* TiN (P63/mmc): PBE volume per atom 9.6 A^3/atom [observed: TiN (Fm-3m): volume = 9.49 Å³/atom (diffraction)]
* Ti₃MoAl₈ (Imm2): PET-OMat-S (machine-learned potential) volume per atom 15.7 A^3/atom